Computed values

Formula  Space group  Theory  Computed band gap [eV]  observed
AlZnPSe  R3m  HSE06  2.89  -
Hf<sub>2</sub>PbBaSe<sub>2</sub>S<sub>4</sub>  Pmn2<sub>1</sub>  HSEsol  1.48  -
Zn2TeS  I-42d  r2SCAN  2.00  ZnS0.5Te0.5 (alloy): band gap 2.36 eV
Ti<sub>2</sub>PbBaO<sub>6</sub>  I4mm  r2SCAN  2.37  -
Li2Sr2Ca2Ge2Te4Se3  R-3m  HSE06  0.00  -
arsenic triselenide  C2/m  HSE06+D3  0.96  As2Se3 (amorphous): optical gap 1.75 eV (approximate)
Ge4SiS6  Cc  HSE06  2.18  -
Bi<sub>2</sub>Hg<sub>2</sub>Sr  I4<sub>1</sub>/amd  r2SCAN  0.39  -
HgCdSnS4  Imma  r2SCAN+rVV10  0.19  -
Be<sub>2</sub>BPN<sub>4</sub>  I-42m  HSE06  4.84  -
PtGe<sub>2</sub>S  P2<sub>1</sub>/c  HSE06  0.00  -
Co<sub>3</sub>YO<sub>6</sub>  C2/c  HSE06  4.18  -
Ga<sub>2</sub>As<sub>2</sub>HBr  P3m1  HSE06+D3  1.97  -
divanadium hydride  P4<sub>2</sub>/mnm  r2SCAN  0.00  VH0.5 (alloy): band gap 0 eV (a metal, no gap)
Ta<sub>2</sub>AcO<sub>6</sub>  P4/mmm  optB88-vdW  0.00  -
In<sub>16</sub>O<sub>17</sub>  Cm  r2SCANh  1.91  -
zinc silicate  Pbca  HSE06  4.61  Zn2SiO4 (willemite, R-3): band gap 5.4 eV
ZnLaPO  R-3m  HSE06  1.99  ZnLaPO (P4/nmm): band gap 1.5 eV (approximate)
ZnIn3As3Te  R3m  HSE06  0.77  -
β-gallium(III) selenide  -  r2SCANh  2.21  band gap 2.28 eV (optical absorption edge)
KAsP<sub>2</sub>O<sub>7</sub>  P-1  HSE06  6.48  -
Ag<sub>2</sub>B<sub>4</sub>O<sub>7</sub>  I4<sub>1</sub>cd  HSE06  4.19  -
SnPbS<sub>2</sub>  Pmc2<sub>1</sub>  HSE06+D3  1.08  SnPbS2 (Pnma): optical gap 1.05 eV
ZrCo3Ge2  C2/m  r2SCAN  0.00  -